Simulation summary

| Formula | Space group | Case | measured | Method | Remark | Result |
|---|---|---|---|---|---|---|
| TiV<sub>2</sub>Sb (titanium vanadium antimonide) | P4<sub>2</sub>/mmc | neutral vanadium antisite on the Ti site, periodic cell with 32 atoms | - | PBEsol | - | mean density of states in a window of roughly ±0.4 eV centred on E<sub>F</sub> 1.159 states/eV per atom |
| Ga<sub>2</sub>In<sub>2</sub>PAs<sub>3</sub> | Amm2 | Al substitutional on In, 1 in every 8 substituted | - | r2SCAN | - | unit-cell edge length a 4.090 Å; b-axis length 8.210 Å; c-axis lattice parameter 11.67 Å; doped-site bond distance d<sub>avg</sub>, averaged over the 4 nearest neighbours 2.450 Å; change in average atomic volume -1.417 % |
| intermetallic NbVMo<sub>3</sub>(0 1 0) surface | Cmcm | 15.6 Å thin film | - | SG4 | - | mean density of states in a window of roughly ±0.2 eV centred on E<sub>F</sub> 0.824 states/eV per atom |
| Sc<sub>2</sub>MnS<sub>4</sub> (scandium manganese sulfide) | I4<sub>1</sub>/amd | - | Sc2MnS4 (cubic spinel, Fd-3m): ordered moment 5.27 μB (single crystal, for Mn, 1.38 K, single-crystal neutron diffraction refinement) | r2SCAN-L | not the ground state | largest local magnetic moment (spin contribution) 4.256 μ_B |